When LiTl2AlCl6 (Fm-3m) is calculated with DFT (r2SCAN), the energy of formation is -1.6 eV per atom.

When Sc2TiRh3 (Cmmm) is calculated with DFT (r2SCAN), the energy of formation is -1.0 eV per atom.

When Zr2ZnC (P63/mmc) is calculated with hybrid DFT (HSE06) (remark: doubtful: it includes the strain energy of another functional's geometry), the energy of formation is -0.6 eV per atom.

When Mg2SnGeP4 (I-4) is calculated with DFT (r2SCAN), the energy of formation is -0.4 eV per atom.

When BaLaAg2Sb2 (P-3m1) is calculated with hybrid DFT (HSE06) (remark: doubtful: it includes the strain energy of another functional's geometry), the energy of formation is -0.9 eV per atom.

We ran hybrid DFT (HSE06) on TiWGeSi3 (P4mm) and found that its energy of formation is -0.3 eV per atom.

We ran r2SCAN+D4+SOC on Cd4Hg4S7Se (P3m1) and found that its energy of formation is -0.6 eV per atom.

We ran hybrid DFT (HSE06) on HfIr2Zn (P4/mmm) and found that its energy of formation is -0.9 eV per atom.

When YNiAuZn (R3m) is calculated with DFT (PBEsol), the energy of formation is -0.5 eV per atom.

When Sr4InGa5Si2 (Imm2) is calculated with hybrid DFT (HSE06), the energy of formation is -0.5 eV per atom.

When La2Ir2Ag (Immm) is calculated with hybrid DFT (HSE06) (remark: doubtful: it includes the strain energy of another functional's geometry), the energy of formation is -0.6 eV per atom.

We ran DFT (PBEsol) on ordered Ga0.75Al0.25N (R3m) and found that its energy of formation is -0.8 eV per atom.

When TaMnCrS6 (Cm) is calculated with DFT (PBEsol) (remark: doubtful: it includes the strain energy of another functional's geometry), the energy of formation is -0.9 eV per atom.

We ran DFT (PBEsol) on TaNi5 (C2/m) and found that its energy of formation is -0.3 eV per atom.

In experiments on Pt3Al (P4/mbm), the formation enthalpy is -280 kJ/mol (quoted from the de Boer 1988 and Pretorius 1991 compilations). When Pt3Al (I4/mcm) is calculated with PET-OMat-S (machine-learned potential), the energy of formation is -0.7 eV per atom.

We ran DFT (LDA) on Hf3P4 (I-43d) (remark: doubtful: it includes the strain energy of another functional's geometry) and found that its energy of formation is -1.1 eV per atom.

We ran LAK on Zr2AgCu (P4mm) and found that its energy of formation is -0.1 eV per atom.

In experiments on GaN (P63mc), the formation enthalpy is -37.7 kcal/mol (standard heat of formation extracted from N2 equilibrium pressure curve, equilibrium N2 pressure). When wurtzite GaN is calculated with RPA@r2SCAN, the energy of formation is -0.6 eV per atom.

When SrAuAg (P-6m2) is calculated with DFT (PBEsol), the energy of formation is -0.5 eV per atom.

When AlInGa4PAs5 (Pmm2) is calculated with r2SCAN+rVV10 (remark: doubtful: it includes the strain energy of another functional's geometry), the energy of formation is -0.4 eV per atom.

When CsNdS2 (R-3m) is calculated with DFT (PBEsol), the energy of formation is -1.8 eV per atom.

When Rb2AgAuSe2 (P-6m2) is calculated with DFT (r2SCAN), the energy of formation is -0.8 eV per atom.

We ran LAK on Pd2InSn (P4/mmm) and found that its energy of formation is -0.4 eV per atom.

When CaCdO2 (R-3m) is calculated with DFT (PBEsol), the energy of formation is -2.1 eV per atom.

When CuInGe2O6 (R3) is calculated with hybrid DFT (HSE06), the energy of formation is -1.3 eV per atom.

When La2Ni3P4 (P-4m2) is calculated with hybrid DFT (HSE06) (remark: doubtful: it includes the strain energy of another functional's geometry), the energy of formation is -1.1 eV per atom.

When PdNb2S4Se2 (C2/m) is calculated with DFT (r2SCAN) (remark: doubtful: it includes the strain energy of another functional's geometry), the energy of formation is -0.9 eV per atom.

When C2H3AuClN (P21/m) is calculated with HSE06+D3(BJ), the energy of formation is -0.1 eV per atom.

We ran DFT (r2SCAN) on ZrNi2P2 (P-3m1) and found that its energy of formation is -1.0 eV per atom.

When CaRuZn2 (P4/mmm) is calculated with hybrid DFT (HSE06), the energy of formation is -0.1 eV per atom.

When MgSbS2I (C2/m) is calculated with DFT (PBEsol), the energy of formation is -0.8 eV per atom.

We ran DFT (r2SCAN) on Nb6IrPt (Pm-3) and found that its energy of formation is -0.5 eV per atom.